| Compound | Space group | Case | Method | Remark | Result | measured |
|---|---|---|---|---|---|---|
| CaBrCl | P2/m | +2.4% biaxial strain in the (001) plane | PBE+D3(BJ) | doubtful | hole mass (harmonic mean over directions) 1.473 m_e | - |
| Pr2O3 | P-3m1, #164 | - | hybrid DFT (HSE06) | - | largest spin moment on one atom 1.892 μB | - |
| Al2GaYN4 | P-42m, #111 | - | DFT (PBE) | - | volume 12.8 Å³/atom | - |
| Sn2Ag3Ni3 | P4mm, #99 | at 10 GPa | DFT-LDA | - | density of states within about 0.2 eV of the Fermi level 0.453 states/eV per atom | - |
| Al2GaIn2Sb5 | Cm, #8 | biaxially strained by -4.5% in the (001) plane | PET-MAD-S 1.6 (machine-learned potential) | - | energy relative to the unstrained cell 32.05 meV/atom; mean in-plane stress, positive in tension -3.786 GPa | - |
| AlGa4N2Sb3 | R3m, #160 | - | PET-OMat-S (machine-learned potential) | - | volume 22.1 Å³/atom | - |
| AlIn3P3Sb | Pmm2, #25 | - | BLYP | - | formation energy -0.35 eV/atom | - |
| Ca3AsCl3 | Pm-3m | - | DFT (PBEsol) | - | lattice constant a 5.687 Å; density 2.723 g/cm³; mean distance to the nearest neighbour 2.843 Å | a = 5.76 Å |
| AlInGe | P63/mmc, #194 | at 4 GPa | DFT (PBE) | - | volume 20.1 Å³/atom | - |
| β-Fe2PO5 | I41/amd | +0.8% uniaxial strain along [001] | DFT (r2SCAN) | - | mean transverse strain -0.216 % | - |
| TiZrSi4 | Amm2, #38 | biaxially strained by -3.6% in the (100) plane | PW91 | - | density of states within about 0.2 eV of the Fermi level 0.233 states/eV per atom | - |
| InB5N3P3 | P3m1, #156 | - | r2SCAN+D3(BJ) | - | formation energy -0.29 eV/atom | - |
| Ca2PI | R-3m | +2.4% uniaxial strain along [11-20] | PBE+D3(BJ) | doubtful | electron effective mass 0.44 m_e | - |
| ZnCdSe2 | P3m1, #156 | biaxially strained by +1% in the (0001) plane | B3PW91 | - | computed smallest direct gap 1.919 eV | unstrained ZnCdSe2 (alloy, F-43m): band gap 2.1 eV (experimental value quoted from Adachi's 2009 compilation) |
| Ga2Al2N3As | Pm | -1% uniaxial strain along [100] | DFT (PBEsol) | - | lattice constant a 5.423 Å; lattice constant b 3.348 Å; lattice constant c 5.856 Å; density 4.847 g/cm³; mean distance to the nearest neighbour 1.974 Å; shortest distance from Al to its first shell of neighbours 1.844 Å | - |
| Zr6NiTe2 | P-62m | -2.4% biaxial strain in the (10-10) plane | DFT-LDA | - | lattice constant c 3.548 Å; density 8.098 g/cm³; mean distance to the nearest neighbour 2.736 Å; shortest distance from Ni to its first shell of neighbours 2.528 Å; longest distance from Ni to its first shell of neighbours 2.556 Å; strain normal to the (10-10) plane 2.030 % | - |
| B2 MgTm | - | - | DFT-LDA | - | volume 25.9 Å³/atom | volume 26.24 Å³/atom (diffraction) |
| Ti2GeSi3 | C222, #21 | [010], [001] shear strain component = +3.6% | DFT (r2SCAN) | - | computed band gap 0.00 eV | - |
| HgZnSeTe | P3m1, #156 | - | HSEsol | - | computed smallest direct gap 0.547 eV | - |
| Sb3N5 | Imm2 | - | PET-OMat-S (machine-learned potential) | doubtful: it relaxed to a cell whose proportions differ from the given one's by over 8% | lowest optical phonon at the zone centre (negative if imaginary) 109.4 cm⁻¹ | - |
| GeSiO4 | Cmmm, #65 | [001], [100] shear strain component = +1.12% | GW (G0W0@PBE) | - | computed band gap 5.56 eV | - |
| Sn4S7Se | R3m, #160 | uniaxial strain ∥ [0001]: +2%, transverse dimensions constant | DFT (PBE) | doubtful | hole mass (harmonic mean over directions) 0.956 m_e | - |
| TiSiO4 | Cmmm, #65 | ε_[100] = +0.8%, uniaxial | DFT (PBE) | doubtful | mean electronic relative permittivity 5.760 | - |
| Al7InN8 | P4/mmm, #123 | biaxially strained by +3% in the (001) plane | HSE06@PBE | - | computed smallest direct gap 4.230 eV | - |